Calculated properties

fcc Cu by DFT (r2SCAN) -> volume 11.5 Å³/atom [measured: volume = 11.60 Å³/atom (diffraction)]
CaAl2ZrO6 in R32 by SCAN -> volume 9.8 Å³/atom
BAl7P8 in R3m by DFT (PBEsol) -> volume 19.4 Å³/atom
ordered Sn0.5Ge0.25Si0.25 in Pmm2 by DFT (PBEsol) -> volume 27.6 Å³/atom
CrI2O7 in Cmcm by PBE+U -> volume 15.6 Å³/atom
ScAlO3 in R32 by PET-OMAD-S+D3(BJ) (machine-learned potential) -> volume 9.9 Å³/atom [measured: ScAlO3 (Pnma): volume = 9.30 Å³/atom (diffraction)]
Lu2Bi2AsCl in P3m1 by r2SCAN+D3(BJ) -> volume 28.3 Å³/atom
SnSb2O6 in R3 by PBE+D3(BJ) -> volume 15.0 Å³/atom
TiRuO4 in P-421m, +1% uniaxial strain along [001] by DFT (r2SCAN) -> volume 10.5 Å³/atom
Ba2ZrTiO6 in P4mm by SevenNet-0 (machine-learned potential) -> volume 14.5 Å³/atom
FeNiO3 in R-3, +2% biaxial strain in the (10-10) plane by DFT (PBE) -> volume 9.6 Å³/atom
Co10B4CTe in I422 by DFT (PBE) -> volume 9.4 Å³/atom